We ran PBEsol on ZnHfN2 (zinc hafnium nitride) [No. 156] (+1.5% uniaxial strain along [0001]) and found that its energy difference ΔE with respect to the unstrained lattice is 2.487 meV atom⁻¹ and its uniaxial stress (tension positive) is 4.981 GPa. We ran PBEsol on Ca2HgO3 [R-3m] (remark: without LO-TO splitting) and found that its highest phonon wavenumber at q = 0 (without LO–TO splitting) is 679 cm⁻¹. When intermetallic Ir2CuZn [No. 99] (+0.75% uniaxial strain along [100]) is calculated with vdW-DF2, the mean atomic volume is 15 Å³ per atom. We ran PBEsol on ZnTe (zinc telluride) [No. 181] (+1.5% uniaxial strain along [0001]) and found that its mean atomic volume is 25 Å³ per atom. Experimentally, unstrained ZnTe (F-43m) has a volume of 28.22 Å³/atom (diffraction). When HCl phase III (at 1 GPa) is calculated with HSE06+D3, the cell length a is 5.788 Å, the lattice parameter b is 4.797 Å, the c is 5.155 Å, the crystallographic density Dx is 1.692 g/cm³, the mean NN distance is 1.295 Å and the average distance from the Cl site to its first coordination shell is 1.295 Å. Experiment gives HCl (Cmc21) a = 5.826 Å (powder, 92.4 K, X-ray diffraction, on the paper's own axes). Experiment gives HCl (solid, Cmc21) at ambient pressure a density of 1.56 g/cm³ (corrected to 0 K). When BiAs2PS6 [Pm] is calculated with r2SCAN+D3(BJ), the mean atomic volume is 22 Å³ per atom. When Zr2CN [No. 58] is calculated with GAM, the mean atomic volume is 13 Å³ per atom. When NbRuAs [F-43m] is calculated with AK13, the electron effective mass is 0.31 mₑ. When CuAu2In4 [R-3m] is calculated with PET-OMat-S (machine-learned potential), the elastic stiffness constant C44 is 21.23 GPa, the Voigt-Reuss-Hill Poisson ratio ν_VRH is 0.399, the longitudinal sound velocity vl (polycrystalline) is 2.951 km s⁻¹, the transverse sound velocity vt of the polycrystalline aggregate is 1.208 km s⁻¹ and the θD^el is 143.4 K. When intermetallic Mg3Y [No. 139] is calculated with r2SCAN+SOC, the mean atomic volume is 25 Å³ per atom. When trigonal BaSi2 (+1.5% biaxial strain in the (10-10) plane, other dimensions held) is calculated with SOGGA, the lowest q = 0 optical phonon frequency ν_opt (minus sign if imaginary) is 139.8 cm⁻¹. We ran HSE06 on intermetallic YPdCu4 [No. 160] and found that its mean atomic volume is 15 Å³ per atom. We ran PBEsol on ordered RuCuZn1.5Cd0.5 [No. 69] and found that its mean atomic volume is 14 Å³ per atom. When L12 TiCo3 [No. 221] (-3.6% biaxial strain in the (111) plane) is calculated with PBEsol, the total magnetic moment per atom is 0.1 Bohr magnetons per atom. We ran PET-MAD-S 1.6 (machine-learned potential) on intermetallic Zr6WPt [No. 139] (-0.8% uniaxial strain along [110]) (remark: without LO-TO splitting) and found that its highest phonon wavenumber at q = 0 (without LO–TO splitting) is 192 cm⁻¹. When cubic AlAs (+1.2% shear strain between [001] and [110]) is calculated with DSH, the theoretical E_gap is 2.2 eV. Measurements on unstrained AlAs (F-43m) find a band gap of 2.2 eV (298 K). When Rb2LuGaBr6 (rubidium lutetium gallium bromide) [No. 148] is calculated with PET-OMAD-S (machine-learned potential), the formation energy per atom is -1.6 eV atom⁻¹. We ran r²SCAN on LaO2 [C2/m] and found that its crystallographic density Dx is 6.119 g/cm³, its mean NN distance is 2.101 Å, its cell length a is 6.804 Å, its lattice parameter b is 4.122 Å, its c is 6.676 Å and its conventional-cell β is 97.83 degrees. When TiNbVW [F-43m] (-1.5% biaxial strain in the (001) plane) is calculated with HSE06, the DOS within ~0.2 eV of EF is 1.269 states/eV per atom, the average Fermi velocity is 4.655 10⁵ m/s, the energy difference ΔE with respect to the unstrained lattice is 4.105 meV atom⁻¹ and the average in-plane stress (tensile positive) is -3.028 GPa. We ran PET-OMat-S (machine-learned potential) on intermetallic TaCuZn2 [No. 99] and found that its elastic stiffness constant C44 is 90.23 GPa, its Voigt-Reuss-Hill Poisson ratio ν_VRH is 0.296, its longitudinal sound velocity vl (polycrystalline) is 4.299 km s⁻¹, its transverse sound velocity vt of the polycrystalline aggregate is 2.315 km s⁻¹ and its θD^el is 314.0 K. When ordered Hg0.2Zn0.8S0.2Te0.8 [No. 160] is calculated with r²SCAN, the mean atomic volume is 28 Å³ per atom. When ordered In0.8Al0.2As [No. 119] is calculated with r²SCAN, the electron effective mass is 0.04 mₑ. When NaK2AlF6 [Fm-3m] is calculated with r2SCAN0, the theoretical E_gap is 11.0 eV. We ran PBEsol on InBPSb [No. 25] and found that its lowest q = 0 optical phonon frequency ν_opt (minus sign if imaginary) is 19.09 cm⁻¹.